antifluorite BBe2 | optB86b-vdW | V/N 8.0 Å^3/atom; vs observed: volume = 8.49 Å³/atom (diffraction)
EuGeK2Se5 [P21/c, monoclinic] | r2SCAN+rVV10 | V/N 28.4 Å^3/atom; vs observed: volume = 29.22 Å³/atom (167 K, diffraction)
ε-Cu3Sn [Cmcm] | AM05 | V/N 13.8 Å^3/atom; vs observed: volume = 14.27 Å³/atom (293 K, diffraction)
tetragonal STl [I4/mcm, tetragonal] | optB88-vdW | V/N 26.8 Å^3/atom; vs observed: volume = 25.76 Å³/atom (diffraction)